DFT results

We ran PET-OMat-S (machine-learned potential) on tetragonal Al<sub>6</sub>Ag<sub>2</sub>FeMn<sub>3</sub> (space group I4mm) and found that its transverse elastic wave velocity in the polycrystal is 3.099 km s⁻¹ and its Debye temperature from elastic constants is 426.1 K.
We ran PET-MAD-S 1.6 (machine-learned potential) on monoclinic AlGa<sub>2</sub>B<sub>3</sub>N<sub>2</sub>As<sub>4</sub> (space group Cm) and found that its transverse elastic wave velocity in the polycrystal is 3.967 km s⁻¹ and its Debye temperature from elastic constants is 536.5 K.
We ran SevenNet-l3i5 (machine-learned potential) on monoclinic Mg<sub>2</sub>Ba<sub>2</sub>TeSe<sub>3</sub> (space group Pm) and found that its transverse elastic wave velocity in the polycrystal is 1.842 km s⁻¹ and its Debye temperature from elastic constants is 195.9 K.
When Zr3Se2S (space group R32) is calculated with GFN1-xTB (tight binding), the transverse elastic wave velocity in the polycrystal is 2.287 km s⁻¹ and the Debye temperature from elastic constants is 272.9 K.
We ran PBEsol on tetragonal TiSrGe (space group P4/nmm) and found that its transverse elastic wave velocity in the polycrystal is 2.157 km s⁻¹ and its Debye temperature from elastic constants is 236.9 K.
We ran MACE-MPA-0+D3(BJ) (machine-learned potential) on Hg2MgZn3S4Se2 (space group Pm) and found that its transverse elastic wave velocity in the polycrystal is 1.795 km s⁻¹ and its Debye temperature from elastic constants is 211.8 K.
When monoclinic Cu<sub>2</sub>Y<sub>2</sub>Mg<sub>2</sub>AsP<sub>3</sub> (space group Cm) is calculated with PBEsol, the transverse elastic wave velocity in the polycrystal is 3.250 km s⁻¹ and the Debye temperature from elastic constants is 404.6 K.
We ran Stillinger-Weber (force field) on monoclinic Zn<sub>2</sub>HgCdTe<sub>3</sub>Se (space group Cm) and found that its transverse elastic wave velocity in the polycrystal is 1.806 km s⁻¹ and its Debye temperature from elastic constants is 195.1 K.
When monoclinic Al<sub>2</sub>Cu<sub>3</sub>Ni<sub>2</sub> (space group C2/m) is calculated with PBEsol, the transverse elastic wave velocity in the polycrystal is 2.910 km s⁻¹ and the Debye temperature from elastic constants is 428.9 K.
When monoclinic CdMgPt<sub>4</sub>La<sub>4</sub> (space group C2/m) is calculated with PET-MAD-S 1.6 (machine-learned potential), the transverse elastic wave velocity in the polycrystal is 1.348 km s⁻¹ and the Debye temperature from elastic constants is 157.2 K.
When tetragonal Zn<sub>2</sub>CaSrCl<sub>8</sub> (space group I-4) is calculated with optB88-vdW, the transverse elastic wave velocity in the polycrystal is 2.233 km s⁻¹ and the Debye temperature from elastic constants is 256.6 K.
When rhombohedral BAl<sub>6</sub>P<sub>6</sub>As (space group R3m) is calculated with PBEsol, the transverse elastic wave velocity in the polycrystal is 4.173 km s⁻¹ and the Debye temperature from elastic constants is 513.9 K.
We ran PBEsol on orthorhombic Sn<sub>3</sub>Rh<sub>3</sub>Zr<sub>3</sub>Li<sub>2</sub>Na (space group Imm2) and found that its transverse elastic wave velocity in the polycrystal is 2.917 km s⁻¹ and its Debye temperature from elastic constants is 377.6 K.
When cubic NbAlCaSrO<sub>6</sub> (space group F-43m) is calculated with AM05, the transverse elastic wave velocity in the polycrystal is 4.693 km s⁻¹ and the Debye temperature from elastic constants is 686.7 K.
When orthorhombic Pd<sub>3</sub>Nb<sub>3</sub>Ti<sub>3</sub>ZrHf<sub>2</sub> (space group Cmm2) is calculated with PET-OMat-S (machine-learned potential), the transverse elastic wave velocity in the polycrystal is 2.111 km s⁻¹ and the Debye temperature from elastic constants is 270.6 K.
When monoclinic In<sub>2</sub>CsFrS<sub>4</sub> (space group C2) is calculated with PET-MAD-S 1.6 (machine-learned potential), the transverse elastic wave velocity in the polycrystal is 1.319 km s⁻¹ and the Debye temperature from elastic constants is 133.3 K.
When monoclinic Ga<sub>2</sub>Al<sub>2</sub>GeAs<sub>2</sub>Se (space group C2) is calculated with MACE-MPA-0+D3(BJ) (machine-learned potential), the transverse elastic wave velocity in the polycrystal is 2.543 km s⁻¹ and the Debye temperature from elastic constants is 297.5 K.
When rhombohedral Al<sub>3</sub>B<sub>2</sub>P<sub>3</sub>As<sub>2</sub> (space group R3m) is calculated with HSEsol, the transverse elastic wave velocity in the polycrystal is 4.374 km s⁻¹ and the Debye temperature from elastic constants is 557.4 K.
When tetragonal Cd<sub>4</sub>SbAsI<sub>2</sub> (space group I-4) is calculated with PET-MAD-S 1.6 (machine-learned potential), the transverse elastic wave velocity in the polycrystal is 1.258 km s⁻¹ and the Debye temperature from elastic constants is 127.7 K.
When monoclinic Sr<sub>5</sub>Te<sub>4</sub>Se (space group C2/m) is calculated with r²SCAN, the transverse elastic wave velocity in the polycrystal is 2.240 km s⁻¹ and the Debye temperature from elastic constants is 223.2 K.
We ran PET-OMat-S (machine-learned potential) on triclinic PbSnGe<sub>2</sub>Si<sub>8</sub> (space group P1) and found that its transverse elastic wave velocity in the polycrystal is 3.223 km s⁻¹ and its Debye temperature from elastic constants is 371.9 K.
We ran PBEsol on orthorhombic Na<sub>2</sub>CsH<sub>3</sub> (space group Immm) and found that its transverse elastic wave velocity in the polycrystal is 2.099 km s⁻¹ and its Debye temperature from elastic constants is 258.7 K.
We ran PET-OMAD-S (machine-learned potential) on monoclinic InAg<sub>2</sub>Cu<sub>2</sub> (space group Cm) (remark: doubtful: it relaxed to a cell whose proportions differ from the given one's by over 8%) and found that its transverse elastic wave velocity in the polycrystal is 1.415 km s⁻¹ and its Debye temperature from elastic constants is 192.2 K.
When triclinic KCsSb<sub>2</sub>STe<sub>2</sub>Se (space group P1) is calculated with PET-MAD-S 1.6 (machine-learned potential), the transverse elastic wave velocity in the polycrystal is 1.082 km s⁻¹ and the Debye temperature from elastic constants is 105.3 K.
When monoclinic NaKGe<sub>2</sub>H<sub>6</sub> (space group Pm) is calculated with SG4, the transverse elastic wave velocity in the polycrystal is 1.830 km s⁻¹ and the Debye temperature from elastic constants is 247.6 K.
When monoclinic AlGa<sub>3</sub>Sb<sub>3</sub>As (space group Cm) is calculated with PBEsol, the transverse elastic wave velocity in the polycrystal is 2.522 km s⁻¹ and the Debye temperature from elastic constants is 277.7 K.
When tetragonal Ga<sub>2</sub>Ru (space group P4/mmm) is calculated with HSE06, the transverse elastic wave velocity in the polycrystal is 3.085 km s⁻¹ and the Debye temperature from elastic constants is 400.6 K. In experiments on Ga2Ru (orthorhombic TiSi2 type, Fddd), the Debye temperature is 450 K (ceramic, from elastic constants, ultrasonic pulse echo).
We ran PBEsol on triclinic PbIn<sub>2</sub>ICl<sub>5</sub> (space group P1) and found that its transverse elastic wave velocity in the polycrystal is 1.052 km s⁻¹ and its Debye temperature from elastic constants is 112.0 K.
We ran PBEsol on monoclinic TiSrF<sub>5</sub> (space group C2/c) and found that its transverse elastic wave velocity in the polycrystal is 2.688 km s⁻¹ and its Debye temperature from elastic constants is 354.1 K.
When orthorhombic PtY<sub>2</sub>P (space group Amm2) is calculated with HSE06, the transverse elastic wave velocity in the polycrystal is 2.671 km s⁻¹ and the Debye temperature from elastic constants is 318.5 K.
When In8P7As (space group P3m1) is calculated with PBEsol, the transverse elastic wave velocity in the polycrystal is 2.518 km s⁻¹ and the Debye temperature from elastic constants is 283.5 K.
When Rb4H4TeSSe2 (space group Cm, No. 8) is calculated with PBEsol, the transverse elastic wave velocity in the polycrystal is 1.183 km s⁻¹ and the Debye temperature from elastic constants is 128.9 K.